Computed values

ordered AlP0.5As0.5 (P-4m2)
functional: rev-vdW-DF2
lowest optical phonon at the zone centre (negative if imaginary): 118.3 cm⁻¹

K6Si2O7 (P21/c), +2.4% uniaxial strain along [010]
functional: r²SCAN
longest distance from Si to its first shell of neighbours: 1.687 Å
mean transverse strain: -0.831 %

ordered Hf0.8Zr0.2O2 (C2/m)
functional: SevenNet-l3i5 (machine-learned potential)
formation energy: -3.43 eV/atom

barium strontium tantalum oxide Ba3SrTa2O9 (P-3m1)
functional: GGA-PBEsol
volume: 15.4 Å³/atom
measured: Ba3SrTa2O9 (P63/mmc): volume 16.34 Å³/atom (diffraction)

MnCl2 (manganous chloride) (P-3m1)
functional: PBE+D2
remark: not the ground state
volume: 22.7 Å³/atom

silver scandium oxide AgScO2 (P4/mmm)
functional: r²SCAN+D3(BJ)
volume: 13.9 Å³/atom

CdAs2O6 (cadmium metaarsenate) (P-31m), +1.5% biaxial strain in the (0001) plane
functional: LDA
volume: 11.2 Å³/atom
measured: unstrained CdAs2O6 (P-31m): volume 10.91 Å³/atom (293 K, diffraction)

VS2 (P-3m1)
functional: PBE+D3(BJ)
volume: 16.0 Å³/atom